DFT results

SrBa2TeO6 [#148] by r2SCAN+rVV10 => density ρ 6.19 g/cc, energy relative to the most stable decomposition products -58 meV per atom, cohesive energy (E_coh) 5.24 eV per atom
InTeI [Cmc21] by HSE06+D3 => E_form -0.48 eV per atom
CuRuLa2 [#225] by DFT-PBEsol => E_form -0.10 eV per atom
lithium nickel dioxide (LiNiO2) [#12] by harmonic phonons (r2SCAN+U, with PBEsol+U's Born charges) => softest zone-centre optic mode frequency (r²SCAN+U, negative when imaginary) 235 cm^-1, ω_max(Γ) (r2SCAN+U, no LO-TO splitting) 614 cm^-1, lowest phonon frequency at cell-doubling wave vectors (r2SCAN+U, negative if imaginary) 81 cm^-1, imaginary soft-mode frequency from r2SCAN with a Hubbard U correction (most negative value, 0 if none) 0 cm^-1, highest r2SCAN+U phonon frequency 670 cm^-1, mean phonon wavenumber at the r²SCAN+U level 383 cm^-1 [experiment: LiNiO2 (R-3m): highest zone-centre phonon = 545 cm⁻¹ (powder, Raman scattering)]
Nb3Ba2RbO10 [#123] by DFT-r2SCAN (remark: without LO-TO splitting) => highest Γ-point phonon frequency 952 cm^-1
dysprosium oxide telluride (Dy2O2Te) [#139] by DFT-r2SCAN (remark: 4f levels left out) => theoretical bandgap energy 1.46 eV
Rh4As [Cmmm] by DFT-r2SCAN => fraction of incident solar radiation absorbed by a flat surface 33 %, Q_LSP (−ε′/ε″) at 800 nm 0.23, power reflection coefficient at 800 nm 63 %, visible light transmittance of a film 10 nm thick 16 %
WV4O13 [#6] by r2SCAN, of the electrons alone, at long wavelengths => n 2.279, birefringence Δn 0.441
Mo2LiS4 [#98], wavelength: 633, thickness: 10 by r2SCAN, from the optical spectrum => conduction-electron plasma energy 1.26 eV
HgCsSb [#194] by optB86b-vdW => density ρ 6.32 g/cc, energy relative to the most stable decomposition products -41 meV per atom, Fermi-level density of states 0.04 per eV per atom
VAlSr2O6 [#225] by r2SCAN, of the electrons alone, at long wavelengths => n 2.357, birefringence Δn 0.000
SnPtMgLi [#216] by DFT-r2SCAN => E_form -0.71 eV per atom
Tc2Y3Ge3 [#63] by DFT-PBEsol => density ρ 7.12 g/cc, Fermi-level density of states 0.82 per eV per atom
thallous fluoride (TlF) [#225] by optB86b-vdW => cell volume per atom 21.8 A^3/atom [experiment: TlF (Pma2): volume = 20.52 Å³/atom (diffraction)]
LaO4I [#29] by DFT-r2SCAN => ion-clamped dielectric constant 4.22
MoKO3 [#221] by DFT-r2SCAN => width of the transparency window above the lowest plasmon 1.18 eV, bandwidth of hyperbolic dispersion 0.00 eV, C* 77, L* colour parameter 53, a* value 68, b* 35